First-principles data

## SrSnGeSe4 [Cc]
r2SCAN+rVV10 results
theoretical VBM–CBM gap: 1.63 eV

## KVO2F2 [P21/m]
HSE06 hybrid DFT results
theoretical VBM–CBM gap: 3.56 eV

## BaAcPdAg [Amm2]
r2SCAN meta-GGA results
theoretical VBM–CBM gap: 0.00 eV

## Cs2TiW3O12 [Cm]
HSE06 hybrid DFT results
theoretical VBM–CBM gap: 4.30 eV
experiment: CsTi0.5W1.5O6 (alloy, Fd-3m): band gap = 3.5 eV (diffuse reflectance)

## SrSnN2 [I-42d]
DD-r2SCANH with spin-orbit coupling results
theoretical VBM–CBM gap: 2.64 eV

## Cd2SnSiP4 [I-4]
G0W0 with spin-orbit coupling results
theoretical VBM–CBM gap: 2.03 eV

## marcasite-type RuP2 [Pnnm]
r2SCAN+rVV10 results
theoretical VBM–CBM gap: 0.62 eV
experiment: optical gap = 0.8 eV (single crystal, 298 K, contains 0.85 wt% Sn from flux, optical absorption edge)

## RbCu3S2 [C2/m]
HSE06 hybrid DFT results
theoretical VBM–CBM gap: 1.52 eV

## AgTiI5 [I-4]
HSE06 hybrid DFT results
theoretical VBM–CBM gap: 1.64 eV

## KSCN [Pbcm]
HSE06 hybrid DFT results
theoretical VBM–CBM gap: 5.25 eV

## Na2MgSnTe4 [I-4]
HSE06 hybrid DFT results
theoretical VBM–CBM gap: 1.95 eV

## CaPt2CdH [P4/mmm]
DFT (PBE) results
theoretical VBM–CBM gap: 0.00 eV